Hf2AlC (C2/m)
functional: PET-OMat-S (machine-learned potential)
volume: 16.7 Å³ per atom

NaGeN (P6_3mc)
functional: B3PW91
computed smallest direct gap: 3.411 eV

BP (P42/mnm)
functional: r2SCANh
computed smallest direct gap: 2.022 eV
observed: BP (F-43m): smallest direct gap 4.25 eV (film, photo- and electroreflectance)

SrRu2BGe2 (P4/mmm)
functional: DFT (PBEsol)
DOS within ~0.2 eV of EF: 0.364 states/eV per atom
shear modulus (VRH average): 89.51 GPa
Young's modulus (Voigt–Reuss–Hill average): 219.8 GPa
elastic stiffness constant C11: 337.5 GPa
elastic stiffness constant C12: 95.03 GPa
elastic stiffness constant C13: 51.35 GPa